Cs2InBiF6 (space group Fm-3m) was studied in DFT (PBEsol), where its V/N equals 22.8 A^3/atom.
Ba₃HfO₅ (space group #140) was studied in DFT-LDA (remark: doubtful), where its hole effective mass mh* harmonically averaged over directions equals 1.155 mₑ.
Rh3Ge (space group Pm-3m) (on the lattice of Pd3Ge) was studied in revTPSS, where its calculated energy band gap equals 0.00 eV.
HfNF (space group P-1) (-1% biaxial strain in the (001) plane) was studied in HSE06@PBE, where its calculated energy band gap equals 4.25 eV.
Within PET-OMat-S (machine-learned potential), hcp yttrium (space group #194) (-1.5% [112̄0] uniaxial strain) is found to have a V/N of 32.6 A^3/atom. Experimentally, unstrained Y (P63/mmc) has a volume of 33.01 Å³/atom (diffraction).
CaGa₂ (space group #194) was studied in PET-OMat-S (machine-learned potential), where its V/N equals 21.6 A^3/atom.
Within DFT (PBEsol), Sn₂SiGeO₈ (space group #1) (biaxially strained by -1.6% in the (010) plane) is found to have a strain-induced change in total energy of 1.188 meV atom⁻¹ and a mean in-plane stress (negative in compression) of -0.628 GPa.
TiTaNbN3 (space group Imm2) (+1% uniaxial strain along [010]) was studied in DFT (r2SCAN), where its lattice parameter along the a axis equals 3.055 Å, its b lattice parameter equals 4.388 Å, its cell parameter along the c axis equals 9.315 Å, its mass per unit volume equals 9.673 g/cm³, its avg. NN distance rNN equals 2.141 Å and its shortest bond length from Ti to its first coordination sphere equals 2.078 Å.
Within CHGNet 0.3.0 (machine-learned potential), MnFe₂Ni (space group #123) (+2% [001] uniaxial strain) is found to have a V/N of 10.6 A^3/atom.
Within DFT (PBEsol), CdZn₇S₆Te₂ (space group #156) (biaxially strained by +0.5% in the (112̄0) plane) is found to have a strain-induced change in total energy of 0.329 meV atom⁻¹ and a mean in-plane stress (negative in compression) of 0.591 GPa.
Within GFN1-xTB (tight binding), ordered Mo₀.₅W₀.₅S₂ (space group #187) (biaxially strained by +1% in the (0001) plane) (remark: doubtful: it relaxed to a cell whose proportions differ from the given one's by over 8%) is found to have a lowest zone-center optical phonon frequency (negative if imaginary) of 22.86 cm⁻¹.
Within DFT (r2SCAN), KSrFeO₃ (space group #64) is found to have a magnetic moment of 0.00 μB/atom.
Within TASK, zinc germanium nitride (space group #160) (biaxially strained by -0.8% in the (0001) plane) (remark: doubtful: so small a gap may close between the k-points) is found to have a calculated energy band gap of 0.06 eV. In experiments on unstrained ZnGeN2 (Pna21), the band gap is 3.2 eV (powder, diffuse reflectance at room temperature).
GePbCSn (space group P-4m2) (-1.6% biaxial strain in the (001) plane) was studied in DFT-LDA (remark: doubtful), where its N(E) within ~0.2 eV of EF equals 0.211 states/eV per atom.
Within RPBE, a sheet of Y2Sb4Te9 is found to have a CBM depth below vacuum of 3.87 eV.
Within PBEsol+D3(BJ), CuAgAl₂Se₄ (space group #82) is found to have a calculated energy band gap of 0.88 eV.
Within DFT (PBE), CaIrO3-type gallium oxide (space group #63) is found to have a calculated minimum direct band gap of 1.536 eV. Experimentally, Ga2O3 (β, C2/m) has a smallest direct gap of 4.9 eV (ARPES).
GaInPSb (space group R3m) (+1.6% uniaxial strain along [0001], other dimensions held) was studied in revPBE+D3, where its strain-induced change in total energy equals 2.402 meV atom⁻¹ and its uniaxial stress (+ tensile, − compressive) equals 1.779 GPa.
Within WC, a two-dimensional (2D) nanosheet of ordered InSe₀.₅S₀.₅ is found to have an average in-plane Young's modulus of the sheet of 53.99 N/m.
Within DFT (PBE), SnSe₂O₆ (space group #205) is found to have a lattice parameter along the a axis of 8.364 Å, a mass per unit volume of 4.230 g/cm³ and an avg. NN distance rNN of 1.773 Å. In experiments on it, a = 8.172 Å (single crystal, single-crystal X-ray diffraction) and the density is 4.534 g/cm³ (α, cubic, single crystal, calculated from X-ray cell).
Within DFT (PBEsol), GeSi₂ (space group #164) (+2.4% [11̄00] uniaxial strain) is found to have a hole effective mass mh* harmonically averaged over directions of 0.160 mₑ, a strain-induced change in total energy of 5.431 meV atom⁻¹ and a uniaxial stress (+ tensile, − compressive) of 3.522 GPa.
Within DFT (PBE), Ca₂TiRuO₆ (space group #87) is found to have a V/N of 11.6 A^3/atom.
Within optB86b-vdW, rutile NbO2 (space group P42/mnm) is found to have a N(E) within ~0.2 eV of EF of 0.499 states/eV per atom.
Within DFT (r2SCAN), Ba₂Sb (space group #139) is found to have a V/N of 43.6 A^3/atom.
LiAg₂Cd (space group #225) was studied in DFT (PBE), where its lowest zone-center optical phonon frequency (negative if imaginary) equals 84.31 cm⁻¹.
SbNiO₃ (space group #161) was studied in DFT-LDA (remark: not the ground state), where its N(E) within ~0.2 eV of EF equals 0.452 states/eV per atom, its spin polarisation in the vicinity of the Fermi level equals -38.24 % and its maximum atom-resolved spin moment equals 1.360 Bohr magnetons.
Li2TaNbO6 (space group R3) was studied in PET-OMat-S (machine-learned potential), where its V/N equals 10.9 A^3/atom.
A two-dimensional (2D) nanosheet of vanadium(III) oxybromide (εxx = +4%, other strain components zero, x ∥ shortest lattice vector) was studied in DFT (PBE), where its magnetic moment equals 0.67 μB/atom.
InAl2F9 (space group P4/mmm) was studied in DFT-LDA, where its V/N equals 13.7 A^3/atom.
NbMoTe₄ (space group #51) (pressurized to 2 GPa) was studied in rVV10, where its lattice parameter along the a axis equals 13.65 Å, its b lattice parameter equals 3.635 Å, its cell parameter along the c axis equals 6.287 Å, its mass per unit volume equals 7.444 g/cm³, its avg. NN distance rNN equals 2.769 Å and its average of the 3 shortest interatomic distances from the Te site equals 2.787 Å.
Within rev-vdW-DF2, ordered Ge₀.₂₅Si₀.₇₅O₂ (space group #71) is found to have a calculated minimum direct band gap of 3.902 eV.
PbSi₅C₆ (space group #156) was studied in DFT (PBEsol) (remark: without LO-TO splitting), where its highest phonon wavenumber at q = 0 (without LO–TO splitting) equals 933 cm⁻¹.